Calculated properties

r2SCAN+rVV10 run on orthorhombic In2ZnPbSe4 (Cmc21) finished: volume = 26.6 Å^3/atom
r²SCAN run on orthorhombic Rh3LaSi2 (Imma) finished: volume = 16.4 Å^3/atom
r2SCAN+U run on orthorhombic Pt3CoO6 (Cmmm) finished: volume = 11.2 Å^3/atom
optB86b-vdW run on tetragonal BiPbO2F (P4/nmm) finished: volume = 17.7 Å^3/atom
r²SCAN run on triclinic Al6Cd2Se2S9 (P1) finished: volume = 23.1 Å^3/atom
r2SCAN+rVV10 run on K2Y4Cu4Se9 (C2/m) finished: volume = 23.5 Å^3/atom
r²SCAN run on tetragonal SnTl2Te5 (I4/mcm) finished: volume = 34.8 Å^3/atom
r²SCAN run on kotoite-type nickel orthoborate finished: volume = 9.0 Å^3/atom; vs experiment: volume 9.07 Å³/atom (diffraction)
r²SCAN run on monoclinic WLiRbO4 (Cc) finished: volume = 18.1 Å^3/atom
r²SCAN run on monoclinic V2CdCs2O6Cl2 (Cm) finished: volume = 21.2 Å^3/atom
PBE0 run on RbSiF5 (Pc) finished: volume = 15.2 Å^3/atom
r²SCAN run on tetragonal WZrCs2N4 (I-4) finished: volume = 21.6 Å^3/atom
r2SCAN+U+rVV10 run on orthorhombic MnLiSi2O6 (Cmc21) finished: volume = 10.8 Å^3/atom
r2SCAN+rVV10 run on orthorhombic lithium tellurate (Li2TeO4) (Cmmm) finished: volume = 11.0 Å^3/atom; vs experiment: Li2TeO4 (P4122): volume 10.82 Å³/atom (diffraction)
r²SCAN run on hexagonal YNaB2C6 (P-6m2) finished: volume = 10.5 Å^3/atom
r2SCAN+rVV10 run on monoclinic Sn2PbBr6 (C2/m) finished: volume = 31.7 Å^3/atom
r2SCAN+rVV10 run on tetragonal AgLuTe2 (P-421m) finished: volume = 28.2 Å^3/atom
r2SCAN+rVV10 run on monoclinic Al3SbSe4 (P21/m) finished: volume = 26.0 Å^3/atom
r²SCAN run on ilmenite-type MgNaCl3 finished: volume = 22.8 Å^3/atom
r2SCAN+rVV10 run on monoclinic ZrSeS2 (P21/m) finished: volume = 22.3 Å^3/atom
r²SCAN run on monoclinic Pt2TaLi (C2/m) finished: volume = 15.1 Å^3/atom
PBE run on Na2H(OH) (P42/m) finished: volume = 14.3 Å^3/atom
r²SCAN run on RbCu2F7 (Cmmm) finished: volume = 13.6 Å^3/atom
r2SCAN+U run on cubic FeAgNa2F6 (Fm-3m) finished: volume = 15.3 Å^3/atom
r2SCAN+U run on orthorhombic MnBe2La2O7 (P21212) finished: volume = 12.2 Å^3/atom
LDA run on monoclinic MgCu2O4 (C2/c) finished: volume = 10.7 Å^3/atom
r²SCAN run on hexagonal CuLiO2 (P63mc) finished: volume = 8.6 Å^3/atom
PBE run on Na3BO3 (P63/m) finished: volume = 12.7 Å^3/atom; vs experiment: Na3BO3 (P21/c): volume 12.18 Å³/atom (diffraction)
r2SCAN+U+rVV10 run on trigonal WNiRbCl6 (P3m1) finished: volume = 28.2 Å^3/atom
r2SCANh run on beta-manganese dioxide (P42/mnm) finished: volume = 9.1 Å^3/atom; vs experiment: volume 9.26 Å³/atom (diffraction)
r²SCAN run on orthorhombic UCuLiO4 (Imma) finished: volume = 12.8 Å^3/atom
r²SCAN run on Ba3CuMn2O9 (P63/mmc) finished: volume = 12.6 Å^3/atom